Crystal; Space group; Case; Method; Remark; Result; experiment
LaLuAl2O6; R32; +3% biaxial strain in the (0001) plane, other dimensions held; GGA-PBE; -; "direction-averaged hole mass mh (harmonic mean) 0.919 m0; half-trace of the in-plane stress tensor (compression negative) 13.04 GPa"; -
face-centered cubic Pt; -; -; DFT-LDA; -; B0 313 GPa; bulk modulus 277 GPa (isothermal)
MgSiN₂; P3m1, No. 156; -; PET-OMat-S (machine-learned potential); -; lowest zone-center optical phonon frequency (negative if imaginary) 207.1 cm-1; -
TiZrO4; Cmmm; on the lattice of HfZrO4; GGA-PBEsol; -; direction-averaged hole mass mh (harmonic mean) 2.135 m0; -
awaruite (Ni₃Fe); -; -; AM05; -; magnetic moment 1.18 Bohr magnetons per atom; saturation moment per atom 1.2 μB (Cu3Au type, ordered, approximate)
AlTaO4; Cmc21; at 10 GPa; r²SCAN; -; V/N 11.2 Å3/atom; AlTaO4 (C2/m) at ambient pressure: volume 11.73 Å³/atom (diffraction)
Te-I; -; -1.6% axial strain in the [11̄00] direction; revPBE; -; theoretical Eg 0.20 eV; unstrained Te (hexagonal, P3121): band gap 0.33 eV
K₄As₃; Cmcm, No. 63; -; PET-OMat-S (machine-learned potential); without LO-TO splitting; top zone-centre optical mode 237 cm-1; -
sphalerite (ZnS); -; (111) in-plane biaxial strain of +2%, no out-of-plane cell relaxation; GGA-PBE; -; theoretical direct gap Eg,dir 1.783 eV; unstrained ZnS (zinc blende, F-43m): band gap 3.68 eV (direct, bulk)
Sb; P6₃/mmc, No. 194; -; rev-vdW-DF2; -; V/N 28.7 Å3/atom; volume 25.11 Å³/atom (diffraction)
RbCd₄As₃; R3̄m, No. 166; -; DFT-LDA; -; theoretical Eg 0.00 eV; -
CsCl-type LuIr; -; (001) in-plane biaxial strain of +1%, no out-of-plane cell relaxation; GGA-PBEsol; doubtful; "DOS within ~0.2 eV of EF 0.224 states/eV per atom; average Fermi velocity 2.432 10⁵ m/s"; -
Th2Cu; I4/mcm; -; SevenNet-0 (machine-learned potential); -; formation energy -0.10 eV per atom; -
FeBC; P6₃mc, No. 186; +0.5% (112̄0) biaxial strain; PET-OMat-S (machine-learned potential); -; V/N 7.8 Å3/atom; -
GeSe; -; atomically thin sheet; DFT-LDA; -; IP 4.41 eV; -
GaAl₂As₃; P3m1, No. 156; constrained to the GaAl₂P₃ lattice; MACE-MPA-0 (machine-learned potential); without LO-TO splitting; top zone-centre optical mode 388 cm-1; -
MnAl2Te4; Fmm2; -0.8% biaxial strain in the (001) plane; GGA-PBEsol; doubtful; direction-averaged hole mass mh (harmonic mean) 0.339 m0; -
YPb₃; Pm3̄m, No. 221; -; GGA-PBEsol; doubtful; DOS within ~0.2 eV of EF 0.536 states/eV per atom; -
SrSc₂TiO₆; R32, No. 155; -; DFT-LDA; -; theoretical Eg 2.30 eV; -
Si4C3Ge; P3m1; -; GFN1-xTB (tight binding); -; DOS within ~0.2 eV of EF 0.207 states/eV per atom; -
SrCo2Ge2; I4/mmm; -; GGA-PBE; -; V/N 17.8 Å3/atom; -
Al₄P₃As; Pm, No. 6; (100) in-plane biaxial strain of +1.5%, no out-of-plane cell relaxation; HSE06@PBE; -; theoretical Eg 2.17 eV; -
Mg₃Zn₅S₇Se; P3m1, No. 156; +2% (112̄0) biaxial strain; GGA-PBEsol; -; V/N 21.3 Å3/atom; -
Ag₂PbAsI; P3m1, No. 156; -; HSE06@PBE; -; theoretical Eg 0.97 eV; -
In₄Se₃S; P3m1, No. 156; -; PET-OMat-S+D3(BJ) (machine-learned potential); -; V/N 28.7 Å3/atom; -
ZnAl₂Se₄; Ama2, No. 40; -; GGA-PBE; -; V/N 24.9 Å3/atom; ZnAl2Se4 (I-4): volume 23.58 Å³/atom (diffraction)
Cd₂SeTe; P3m1, No. 156; +1.6% (0001) biaxial strain; PET-OMat-S (machine-learned potential); without LO-TO splitting; top zone-centre optical mode 160 cm-1; -
GaAlS3; Cc; -; r²SCAN; -; "shortest Al–neighbor distance in the first coordination shell 2.183 Å; distance from Al to its farthest first-shell neighbor 2.301 Å"; -
K₂Sn₂O₃; I2₁3, No. 199; -0.8% (111) biaxial strain; PET-MAD-S 1.6 (machine-learned potential); -; V/N 20.6 Å3/atom; unstrained K2Sn2O3 (R-3m): volume 21.28 Å³/atom (diffraction)
Pb₃HfNb₂O₉; Cmmm, No. 65; -; BLYP; -; V/N 14.4 Å3/atom; -
Ni₂Al; P3̄m1, No. 164; +1% (112̄0) biaxial strain; MEAM (force field); doubtful: this method may have relaxed the cell to another structure than the given one; V/N 11.7 Å3/atom; -
ZrWN₂; P6̄m2, No. 187; at a pressure of 7.5 GPa; WC; -; theoretical Eg 0.00 eV; -